First-principles data

- Mg₂PdO₄ (Imma, no. 74), free carriers (electrons): HSE06 with spin–orbit coupling Seebeck coefficient S at T = 300 K and doping concentration 1e+18 cm⁻³ -574 μV K⁻¹, Seebeck coefficient S at T = 300 K and doping concentration 1e+19 cm⁻³ -378 μV K⁻¹, Seebeck coefficient S at T = 300 K and doping concentration 1e+20 cm⁻³ -195 μV K⁻¹, Seebeck coefficient S at T = 300 K and doping concentration 1e+21 cm⁻³ -65 μV K⁻¹
- Li₂CeMgSe₄ (P2/m, no. 10): r2SCAN √⟨u²⟩ per Cartesian component for Li at 298 K 0.200 Å, √⟨u²⟩ per Cartesian component for Ce at 298 K 0.095 Å, √⟨u²⟩ per Cartesian component for Mg at 298 K 0.123 Å, √⟨u²⟩ per Cartesian component for Se at 298 K 0.105 Å
- Pb₂ZrTiO₆ (lead zirconate titanate 50/50) (P4mm, no. 99): r2SCAN ion-clamped dielectric constant 5.78, ionic dielectric constant 109, n 2.40, Δn 0.067, normal-incidence reflectivity from ε_∞ 0.170, optical polarizability 20.2 Å³ per formula unit; vs experiment: PbZr0.5Ti0.5O3 (alloy, P4mm): refractive index = 2.54 (film, ellipsometry at 633 nm); PbZr0.5Ti0.5O3 (perovskite, P4mm): electronic permittivity = 5.64 (film, spectroscopic ellipsometry)
- BiCuO₃ (Pnma, no. 62): r²SCAN with spin–orbit coupling (remark: The undoped crystal's own electrons and holes change the coefficient by 10 μV/K or more up to 10¹⁸ per cm³ at 600 K and up to 10²⁰ at 900 K, and the second set's often at heavier doping and lower temperature too. Those values, of which some even have their sign reversed, hang on the gap, and on giving electrons and holes the same relaxation time. r2SCAN usually makes a gap too narrow. HSE06 gives these bands a gap of 1.58 eV) Seebeck coefficient at zero doping and 600 K with 1/τ(E) ∝ DOS(E) -49 μV K⁻¹, Seebeck coefficient at zero doping and 900 K with 1/τ(E) ∝ DOS(E) -27 μV K⁻¹